Simulation summary

Fe3NiSi4 in R3
functional: vdW-DF2
theoretical band gap: 0.0 eV

fergusonite lutetium niobate in C2/c, +1% uniaxial strain along [010]
functional: r2SCAN+SOC
harmonic average of the effective mass of holes over crystal directions: 1.887 m₀
energy difference ΔE with respect to the unstrained lattice: 0.765 meV/atom
uniaxial stress σ (positive in tension): 2.054 GPa

Ta₃TiO₈ in I4̄2m
functional: WC
remark: doubtful: it includes the strain energy of another functional's geometry
formation enthalpy: -2.8 eV per atom

Lu₂SnSe in R3̄m
functional: DFT-r2SCAN
ΘD (elastic): 226.7 K

Sn₃P₄ in P4̄3m, +1.6% biaxial strain in the (111) plane, other dimensions held
functional: mBJ
theoretical minimum direct band gap: 1.218 eV

Sn₄ZrS₁₀ in P3̄m1
functional: PBE0-1/3
theoretical band gap: 3.0 eV

CoNiCu in I4mm
functional: DFT-PBEsol
net magnetization: 0.7 μ_B/atom

B₄P₂BiSb in P3m1
functional: DFT-PBEsol
R(589 nm): 33.28 %
589 nm refractive index: 3.718
589 nm extinction coefficient: 0.175
193 nm refractive index: 1.641
193 nm extinction coefficient: 3.224

ZrPo in P6₃/mmc
functional: DFT-HSE06
lowest ω_opt(Γ) (< 0 if imaginary): 78.45 1/cm

keatite (SiO2) in P43212, -4.5% uniaxial strain along [110]
functional: DFT-HSE06
theoretical minimum direct band gap: 7.513 eV
observed: unstrained SiO2 (P42/mnm): optical gap = 8.75 eV (single crystal, 290 K, optical absorption threshold)

Sr₂AgTl in P2₁/m
functional: DFT-HSE06
theoretical band gap: 0.0 eV

Rh3Ni3Cu2Al8 in P4/mmm
functional: DFT-r2SCAN
stiffness matrix element C33: 236.4 GPa
stiffness matrix element C44: 120.8 GPa
νH: 0.295
longitudinal sound velocity vl (polycrystalline): 6.542 km/s
polycrystalline shear wave velocity: 3.529 km/s
ΘD (elastic): 503.7 K

KNaCu₂S₂ in Cm
functional: DFT-PBEsol
remark: doubtful: it relaxed to a cell whose proportions differ from the given one's by over 8%
V/N: 19 Å³ per atom

SnWSSe₃ in Pm
functional: r2SCAN+rVV10
density ρ: 6.659 g/cm3
nearest-neighbor distance averaged over all atoms: 2.495 Å
unit cell dimension a: 5.885 Å
lattice parameter b: 3.578 Å
cell parameter along the c axis: 6.773 Å
lattice parameter β (conventional cell): 91.92 deg

monoclinic HfO2 in P21/c, +3% shear strain between [010] and [001]
functional: DFT-r2SCAN
remark: doubtful
harmonic average of the effective mass of holes over crystal directions: 2.579 m₀

Lu₆Se₅ in C2/m, +1.6% biaxial strain in the (001) plane
functional: DFT-r2SCAN
unit cell dimension a: 6.915 Å
lattice parameter b: 11.96 Å
cell parameter along the c axis: 6.710 Å
density ρ: 9.238 g/cm3
nearest-neighbor distance averaged over all atoms: 2.800 Å
minimum first-shell coordination distance d_min of Lu: 2.798 Å

Ta3TiC2Pb2 in P3m1
functional: DFT-PBEsol
stiffness matrix element C33: 244.4 GPa
stiffness matrix element C44: 80.17 GPa
νH: 0.285
longitudinal sound velocity vl (polycrystalline): 4.435 km/s
polycrystalline shear wave velocity: 2.432 km/s
ΘD (elastic): 321.5 K

Ce3Ni2B2N3 in I4/mmm, +1% biaxial strain in the (001) plane
functional: r2SCAN+SOC
density of states N(E) averaged over approximately EF ± 0.2 eV: 1.059 states/eV per atom

MgV₃Fe₈ in R3m
functional: MACE-MPA-0 (machine-learned potential)
V/N: 12 Å³ per atom

CeGa in Cmcm, +2% biaxial strain in the (001) plane
functional: vdW-DF-cx
density of states N(E) averaged over approximately EF ± 0.2 eV: 3.392 states/eV per atom
mean carrier speed at the Fermi energy: 0.686 10⁵ m/s
spin polarization near the Fermi level: 72.06 %
highest spin moment of any atom: 0.724 μB

BaScAl₂O₆ in R3̄
functional: SCAN
density of states N(E) averaged over approximately EF ± 0.2 eV: 0.925 states/eV per atom

Nb₇Pt in R3̄m
functional: DFT-r2SCAN
unit cell dimension a: 9.324 Å
cell parameter along the c axis: 11.19 Å
density ρ: 9.999 g/cm3
nearest-neighbor distance averaged over all atoms: 2.777 Å

LiCa₂AgCl₆ in R3, at 1.5 GPa
functional: LAK
strong-absorption onset (α = 10 μm⁻¹): 5.837 eV
R(589 nm): 7.924 %
589 nm refractive index: 1.784
589 nm extinction coefficient: 0.000
193 nm refractive index: 2.150
193 nm extinction coefficient: 0.349

MnFePdNi₅ in Amm2
functional: HSEsol
V/N: 12 Å³ per atom

USSe in Pnma
functional: DFT-r2SCAN
net magnetization: 0.7 μ_B/atom
observed: saturation moment per atom = 0.5 μB (magnetisation)

C4H7BrINS2 in Cc, at 12 GPa
functional: rVV10
remark: without LO-TO splitting
maximum zone-center phonon frequency (no LO-TO splitting): 3169 1/cm

KGaGeO₄ in C2
functional: DFT-r2SCAN
density ρ: 3.578 g/cm3
nearest-neighbor distance averaged over all atoms: 1.891 Å
unit cell dimension a: 7.770 Å
lattice parameter b: 22.59 Å
cell parameter along the c axis: 5.497 Å
lattice parameter β (conventional cell): 134.9 deg

RhPt7 in Fm-3m, on the lattice of RhLi7
functional: GAM
density of states N(E) averaged over approximately EF ± 0.2 eV: 2.350 states/eV per atom

AuSnSb in P3m1
functional: DFT-PBEsol
bulk elastic modulus: 66 GPa

HfTiAsP in P6₃mc
functional: DFT-r2SCAN
unit cell dimension a: 3.641 Å
cell parameter along the c axis: 12.19 Å
density ρ: 7.880 g/cm3
nearest-neighbor distance averaged over all atoms: 2.531 Å

C₉H₇N₅ in P1̄, at 3 GPa
functional: DD-r2SCANH
theoretical band gap: 5.9 eV

Sr3RuFe2O9 in P-3m1
functional: DFT-PBEsol
V/N: 11 Å³ per atom